* BaIr2O6 in P-31m: PET-OMat-S (machine-learned potential) volume 15.7 Å³/atom
* 3R-TaS2 in R3m: rVV10 volume 20.0 Å³/atom; vs experiment: TaS2 (Fmm2): volume 35.06 Å³/atom (diffraction)